* scandium manganese silver carbide Sc₂MnAgC (P4/mmm): PBEsol (remark: not the ground state; doubtful; without LO-TO splitting) ω_max(Γ) 759 cm-1
* calcium silver zinc silicide CaAgZnSi₂ (I-4m2): LDA calculated VBM–CBM gap 0.00 eV
* yttrium scandium indium nitride Y₃Sc₃In₂N₈ (P2/m): PBEsol electron band mass 0.27 m_0
* manganese(II) bromide (MnBr₂) (C2/m): rVV10 modulus of rigidity (Hill average) 11.18 GPa, E_Hill 29.04 GPa, maximum local spin moment 4.486 μB, ν_VRH 0.299 [observed: MnBr2 (CdI2 type, P-3m1): ordered moment = 5 μB (for Mn)]
* Sc2Cu2GeSiSb2 (P-4m2): PET-OMat-S (machine-learned potential) V/N 18.6 Å^3/atom
* ordered PbTe₀.₅S₀.₅ (P4/mmm): AM05 V/N 30.4 Å^3/atom
* Cr-Ni-Ga compound CrNi₂Ga (P4/mmm): HSE06 (remark: doubtful: it includes the strain energy of another functional's geometry) heat of formation -0.22 eV per atom
* Pd2AuSn (Pmmm): r2SCAN heat of formation -0.32 eV per atom
* LaZn₂GeC (Cmcm): PET-MAD-S 1.6 (machine-learned potential) V/N 17.3 Å^3/atom
* iron monoboride (FeB) (Pnma): SevenNet-0 (machine-learned potential) V/N 8.0 Å^3/atom [observed: volume = 8.23 Å³/atom (300 K, diffraction)]
* In4GaP5 (I-4): PET-OMat-S (machine-learned potential) softest optical mode frequency at q = 0 (negative if unstable) 76.29 cm-1
* In₄B₃P₇ (Imm2): PBEsol calculated VBM–CBM gap 0.29 eV
* Fe-Co-Ni compound Fe₃Co₄Ni₃ (P3m1): HSEsol mean density of states in a window of roughly ±0.2 eV centred on EF 0.489 states/eV per atom, spin polarisation of the electronic states near the Fermi level -57.17 %, maximum local spin moment 3.060 μB
* manganese germanide Mn₅Ge (R32): MACE-MPA-0 (machine-learned potential) (remark: not the ground state) softest optical mode frequency at q = 0 (negative if unstable) 76.76 cm-1
* Al₇PAs₄Sb₂ (R3m): r2SCAN polycrystalline transverse sound velocity 3.319 km/s, Debye temperature ΘD from the average sound velocity 378.9 K
* TaSbRh₆ (P4/mmm), -3.6% [110] uniaxial strain: BLYP calculated VBM–CBM gap 0.00 eV
* AgCdPS₄ (I-4): RPA@r²SCAN heat of formation -0.48 eV per atom
* silver cadmium aluminum selenide AgCd₂AlSe₄ (P1), 50% unlike-species pairs, P1 ordering: HSE06 ρ 5.207 g/cm³, average nearest-neighbor distance ⟨dNN⟩ 2.494 Å, unit-cell parameter a 7.940 Å, lattice parameter b 8.269 Å, c lattice constant 8.499 Å
* Al7PAs2Sb4 (R3m): PET-OMAD-S (machine-learned potential) heat of formation -0.22 eV per atom
* iron silicide FeSi₅ (I4/mcm): r2SCAN ρ 4.204 g/cm³, average nearest-neighbor distance ⟨dNN⟩ 2.360 Å, unit-cell parameter a 5.816 Å, c lattice constant 9.170 Å, mean first-shell distance ⟨R⟩ for the Si site 2.540 Å
* hafnium tantalum nitride HfTa₂N (P4/nmm): PBEsol heat of formation -0.90 eV per atom
* Co-Fe compound Co₄Fe (R-3m): HSE06 calculated VBM–CBM gap 0.00 eV
* Fe-Ni compound FeNi₅ (Cmmm): EAM (force field) modulus of rigidity (Hill average) 75.20 GPa, E_Hill 196.1 GPa, ν_VRH 0.304, longitudinal sound speed in the polycrystalline material 5.516 km/s, polycrystalline transverse sound velocity 2.928 km/s, Debye temperature ΘD from the average sound velocity 437.8 K
* Y-Au-Zn compound Y₂AuZn₃ (P4mm): HSE06 (remark: without LO-TO splitting) ω_max(Γ) 166 cm-1